Simulation summary

Q: What does r2SCAN+rVV10 give for BaGeAs (space group #187)?
A: The calculated energy gap is 0.0 eV.

Q: What does r2SCAN+rVV10 give for BaPbSn2Cl8 (space group #2)?
A: The n(Ba 5p) per atom summed over filled states is 6.0, the VBM-referenced center of mass of the occupied Ba 5p partial DOS is -11.59 eV, the n(Pb 6s) per atom summed over filled states is 2.0, the VBM-referenced center of mass of the occupied Pb 6s partial DOS is -6.36 eV, the n(Pb 6p) per atom summed over filled states is 1.2 and the n(Sn 5s) per atom summed over filled states is 1.9.

Task: estimate the DFT (r2SCAN) result for magnesium monosulfide (MgS) (space group #136).
Answer: electric field gradient Vzz at Mg 0.69 ×10²¹ V/m², EFG asymmetry (Mg) 0.10, Mg quadrupolar coupling constant CQ (absolute value) 3.33 MHz, highest-frequency Mg NQR line 0.996 MHz, electric field gradient Vzz at S -0.86 ×10²¹ V/m² and EFG asymmetry (S) 0.17

Task: estimate the r2SCAN+rVV10 shifted to the HSE06 gap result for RbCeAlS4 (space group P21/m).
Answer: n at 589 nm along the indicatrix axis 9° from the crystallographic c axis 2.76, refractive index at 589 nm for light polarized almost perpendicular to the bc plane 3.13 and refractive index along the b axis at 589 nm 3.43

Q: What does DFT (r2SCAN) give for Mg5Ag4Au (space group #123)?
A: The elastic stiffness C11 is 93.0 GPa, the elastic stiffness C12 is 65.5 GPa, the elastic stiffness C13 is 65.8 GPa, the elastic stiffness C33 is 91.9 GPa, the elastic stiffness C44 is 55.0 GPa and the elastic stiffness C66 is 55.9 GPa.

Q: What does DFT (r2SCAN) give for orthorhombic BIT (space group #41)?
A: The mean atoms-in-molecules (AIM) charge on Bi is 1.98 e, the mean atoms-in-molecules (AIM) charge on Ti is 2.31 e and the mean atoms-in-molecules (AIM) charge on O is -1.24 e.

Q: What does hybrid DFT (HSE06) give for KEuHgBi (space group F-43m)?
A: The calculated energy gap is 0.9 eV.

Q: What does r2SCAN+rVV10 give for IrBi2 (space group #58)?
A: The Ir 5d contribution to N(EF) in states per eV per Ir atom is 0.32, the Bi 6s contribution to N(EF) in states per eV per Bi atom is 0.019 and the Bi 6p contribution to N(EF) in states per eV per Bi atom is 0.33.

Q: What does DFT (r2SCAN) give for Sc5Au4Zn (space group #123)?
A: The electronic DOS at the Fermi energy is 0.60 per eV per atom.

Q: What does r2SCAN+rVV10 give for Sr3NI3 (space group #12)?
A: The energy above the ground-state hull is 2 meV atom⁻¹, the cohesive energy is 3.74 eV atom⁻¹, the ρ_calc is 4.41 g/cm^3 and the formation enthalpy with spin-orbit coupling is -1.591 eV atom⁻¹.

Task: estimate the r2SCAN+rVV10 result for Ba2AuAl (space group #160).
Answer: interband imaginary permittivity ε″ at 0.5 eV 33, interband imaginary permittivity ε″ at 0.75 eV 34, interband imaginary permittivity ε″ at 1 eV 35, interband imaginary permittivity ε″ at 1.25 eV 28, interband imaginary permittivity ε″ at 1.5 eV 18 and interband imaginary permittivity ε″ at 2 eV 7.5

Q: What does DFT (r2SCAN) give for Yb2InGe2 (space group #127)?
A: The cell volume per atom is 23 Å^3/atom.
Experiment gives Yb2InGe2 (P4/mbm) a volume of 22.30 Å³/atom (120 K, diffraction).

Q: What does r2SCAN+U give for CeMgInCl6 (space group P-31c)?
A: The energy above the ground-state hull is 49 meV atom⁻¹ and the ρ_calc is 2.90 g/cm^3.

Task: estimate the DFT (r2SCAN) result for ZrTa3Nb4 (space group #123).
Answer: calculated electronic band gap Eg with SOC included 0.00 eV

Task: estimate the r2SCAN+rVV10 result for NaSr3Br7 (space group #63).
Answer: electron m* (∥ b) 0.36 m0, electron effective mass along [100] 0.36 m0 and electron effective mass along c 0.40 m0

Q: What does DFT (r2SCAN) give for Li2TbSbS4 (space group #10)?
A: The electron band mass is 0.45 m0.